Within vdW-DF-cx, Na2ReMoO6 (space group R-3) is found to have a volume per atom of 12 Å³ per atom. Experiment gives unstrained TiO2 (P42/mnm) a volume of 10.40 Å³/atom (diffraction). TiO2 (space group P3121) (+1.2% biaxial strain in the (0001) plane) was studied in Buckingham (force field), where its volume per atom equals 21 Å³ per atom. CuAuRe2O8 (space group I-4) was studied in GGA-PBEsol, where its volume per atom equals 13 Å³ per atom. Measurements on SnF2 (P212121) find a volume of 18.11 Å³/atom (diffraction). SnF2 (space group P42/mnm) was studied in DFT-LDA, where its volume per atom equals 18 Å³ per atom. Within MACE-MPA-0 (machine-learned potential), NbZr3O8 (space group I4/mmm) is found to have a volume per atom of 11 Å³ per atom. Fe2CoNi3B6 (space group Amm2) (-1.5% biaxial strain in the (010) plane) was studied in SevenNet-l3i5 (machine-learned potential), where its volume per atom equals 8 Å³ per atom. HfTi2NiSi4 (space group Pm) (-2% biaxial strain in the (010) plane) was studied in GGA-PBEsol, where its volume per atom equals 14 Å³ per atom. Within r²SCAN, In2Hf2O7 (space group Fd-3m) (at 6 GPa) is found to have a volume per atom of 12 Å³ per atom.